We ran PBEsol on TaRhCo2 (P4/mmm) and found that its bulk modulus B is 279 GPa. We ran PBEsol on Co3Ni3Sn4TeS3 (Cm, monoclinic) and found that its shortest Sn nearest-neighbour distance is 2.635 Å and its maximum distance from Sn to its first-shell neighbors is 3.283 Å. When SnGe4SeTe4 (R3m) (+1.5% uniaxial strain along [0001]) is calculated with HSEsol, the computed lowest direct band-gap energy E_dir is 0.730 eV. Measurements on unstrained Ta (P-421m) find a volume of 18.41 Å³/atom (diffraction). We ran SevenNet-l3i5 (machine-learned potential) on tetragonal Ta (P42/mnm, tetragonal) (-1% uniaxial strain parallel to [001]) and found that its mean atomic volume is 19 Å^3/atom. Experimentally, GeSe (Pnma) has a smallest direct gap of 1.21 eV (orthorhombic layered, 300 K, photoreflectance). We ran GW (G0W0 from PBE) on α-GeSe (Pnma, orthorhombic) and found that its computed lowest direct band-gap energy E_dir is 1.171 eV. We ran AM05 on Fe13Co3 (P4/mmm, tetragonal) (remark: doubtful: it includes the strain energy of another functional's geometry) and found that its formation energy per atom is 0.0 eV per atom. When BaZrPb2S7 (Imma, orthorhombic) is calculated with PBEsol, the mean atomic volume is 25 Å^3/atom. We ran PBEsol on a nanosheet of TiSe2 (remark: without LO-TO splitting) and found that its highest Γ-point phonon frequency is 309 cm-1. We ran PBE on SrPbHf2O6 (Pmm2, orthorhombic) (remark: doubtful) and found that its formation energy per atom is -2.9 eV per atom. Measurements on BaSnO3 (cubic perovskite, Pm-3m) find a highest zone-centre phonon of 723 cm⁻¹ (single crystal, LO3 mode, flux-grown, far-IR spectroscopy). When cubic BaSnO3 (Pm-3m) (-0.5% uniaxial strain along [111]) is calculated with CHGNet 0.3.0 (machine-learned potential) (remark: without LO-TO splitting), the highest Γ-point phonon frequency is 523 cm-1. When unstrained KF (Fm-3m) is measured, the highest zone-centre phonon is 185.8 cm⁻¹. We ran r2SCAN+D3(BJ)-ATM on KF (Fm-3m, cubic) (-2% uniaxial strain parallel to [001]) (remark: without LO-TO splitting) and found that its highest Γ-point phonon frequency is 235 cm-1. When Zn6AlBi (R-3m) is calculated with r2SCAN, the mean density of states in a window of roughly ±0.2 eV centred on E_F is 0.342 states/eV per atom. We ran MACE-MPA-0 (machine-learned potential) on Zn2HfSiO6 (R3) (remark: without LO-TO splitting) and found that its highest Γ-point phonon frequency is 672 cm-1. When alpha-GaAsO4 (P3121, trigonal) (+3% biaxial (11-20) strain at constant perpendicular cell length) is calculated with LDA (remark: doubtful), the directionally averaged hole effective mass (harmonic mean) is 3.436 m₀. When Co2Al5 (P63/mmc, hexagonal) (biaxially strained by +2.4% in the (0001) plane) is calculated with PET-MAD-S 1.6 (machine-learned potential), the elastic strain energy is 11.78 meV per atom and the mean biaxial stress (tension positive) is 5.623 GPa. Experiment gives Mo2S3Se (alloy, P63/mmc) an optical gap of 1.79 eV (1 layer, photoluminescence). We ran HSE06@PBE on Mo2S3Se (Pm, monoclinic) and found that its computed VBM–CBM gap is 1.2 eV.